{"compound": "ordered AlAs0.8Sb0.2", "space_group": "Imm2, No. 44", "system": "at the lattice parameters of Ga5As4Sb", "method": "DFT-r2SCAN", "calculated Eg [eV]": 1.22}
{"compound": "ordered ZrMo0.5W0.5Ge2Si2", "space_group": "C222, No. 21", "method": "DFT-r2SCAN", "density of states within about 0.4 eV of the Fermi energy [states/eV per atom]": 0.218}
{"compound": "In2Al4Se5S", "space_group": "Cm, No. 8", "method": "HSE06+D3(BJ)", "calculated Eg [eV]": 2.07}
{"compound": "stannite-type Cu2CdGeTe4", "system": "0.5 GPa", "method": "r2SCAN0", "remark": "doubtful", "calculated Eg [eV]": 1.46}
{"compound": "BBr3", "space_group": "P6_3/m, No. 176", "system": "3 GPa", "observed": "BBr3 (P63/m) at ambient pressure: volume 30.65 Å³/atom (diffraction)", "method": "PET-OMAD-S+D3(BJ) (machine-learned potential)", "V/N [Å³/atom]": 23.1}
{"compound": "Nb5Pd", "space_group": "Cmmm, No. 65", "system": "+1% biaxial strain parallel to (010)", "method": "DFT-HSE06", "density of states within about 0.2 eV of the Fermi energy [states/eV per atom]": 0.660, "E(ε) − E(0) [meV per atom]": 2.807, "mean in-plane normal stress in the tension-positive convention [GPa]": 2.599}
{"compound": "ordered Cd0.6Hg0.4S0.8Te0.2", "space_group": "Imm2, No. 44", "system": "-3% biaxial strain parallel to (100)", "method": "GW (G0W0@r2SCAN)", "calculated Eg^dir [eV]": 0.679}
{"compound": "In5NP2As2", "space_group": "R3m, No. 160", "system": "1 GPa", "method": "DFT-PBEsol", "lowest optical phonon frequency at Γ (imaginary shown as negative) [cm-1]": 30.05}
{"compound": "LaGaSe2", "space_group": "P21/m", "method": "PET-OMAD-S (machine-learned potential)", "lowest optical phonon frequency at Γ (imaginary shown as negative) [cm-1]": 31.24}
{"compound": "Cu2HgSiSeTe3", "space_group": "Cm, No. 8", "method": "DFT (LDA)", "remark": "doubtful: it includes the strain energy of another functional's geometry", "E_form [eV/atom]": -0.11}
{"compound": "TiRuFeGe", "space_group": "F-43m, No. 216", "system": "+3% uniaxial deformation along [001], cell otherwise fixed", "method": "DFT-r2SCAN", "remark": "without LO-TO splitting", "highest optical phonon frequency at Γ [cm-1]": 266}
{"compound": "MgGa2Se3Te", "space_group": "P1, No. 1", "system": "-0.75% axial strain in the [010] direction", "method": "DD-RSH-CAM", "calculated Eg^dir [eV]": 2.914}
{"compound": "zinc-blende BeSe", "space_group": "F-43m", "system": "+1.6% biaxial strain in the (110) plane", "method": "GFN1-xTB (tight binding)", "E(ε) − E(0) [meV per atom]": 5.690, "mean in-plane normal stress in the tension-positive convention [GPa]": 3.256}
{"compound": "BaClBr", "space_group": "R-3m, No. 166", "method": "DFT-PBEsol", "V/N [Å³/atom]": 34.0}
{"compound": "TiMoS3Se", "space_group": "Cm", "system": "on the lattice of TiZrS3Se", "method": "HSE03", "net spin moment [Bohr magnetons per atom]": 0.33}
{"compound": "Hf3NbPd2", "space_group": "P4mm, No. 99", "method": "DFT-r2SCAN", "density of states within about 0.2 eV of the Fermi energy [states/eV per atom]": 0.602, "orientationally averaged unscreened plasma frequency [eV]": 3.758, "Drude plasma frequency for light polarized in the basal plane [eV]": 4.041, "free-carrier plasma energy in the c direction [eV]": 3.118, "ρ0λ averaged over transport directions [10⁻¹⁶ Ω m²]": 16.75, "ρλ figure of merit for basal-plane transport [10⁻¹⁶ Ω m²]": 14.99}